Calculated properties

formula; symmetry; system; experiment; theory; computed band gap [eV]
Pt7SnSb2; I4/mmm, tetragonal; (100) surface, thickness t = 7.9 Å; -; HSE06; 0.0
Mg4Co; C2/c, monoclinic; (001) surface, thickness t = 15.6 Å; -; HISS; 0.0
ordered InP0.4As0.6; I-4m2, tetragonal; -; InP0.4As0.6 (alloy, F-43m): band gap 0.79 eV (film, 77 K, photoluminescence); HISS; 1.1
CaPt2Ga2; I4/mmm, tetragonal; -; -; HSE06; 0.0
SnPS3; R-3, rhombohedral; -; -; rev-vdW-DF2; 1.4
Sc2Co2Si; Immm, orthorhombic; (100) surface, thickness t = 3.8 Å; -; PBEsol+DMFT; 0.0
Na4MoN2SO; P1; -; -; HSE06; 3.3
RbNaCdO2; C2/c, monoclinic; -; -; BEEF-vdW; 1.4